{"formula": "V2TaNbO8", "sg": "P-4m2", "case": "1 + 1 superlattice", "xc": "PBE+U", "maximum local spin moment [μ_B]": 1.855}
{"formula": "gallium monoarsenide (GaAs)", "experiment": "shear modulus 46.6 GPa, Young's modulus 117 GPa, C11 118.8 GPa (single crystal, 298 K, adiabatic), C12 53.72 GPa (single crystal, 300 K), C44 59.5 GPa (cubic), Poisson's ratio 0.24", "xc": "DFT-PBEsol", "G_H [GPa]": 43.23, "E_VRH [GPa]": 107.4, "stiffness matrix element C11 [GPa]": 109.5, "stiffness matrix element C12 [GPa]": 49.22, "stiffness matrix element C44 [GPa]": 55.03, "Poisson's ratio ν_H in the Hill approximation": 0.242}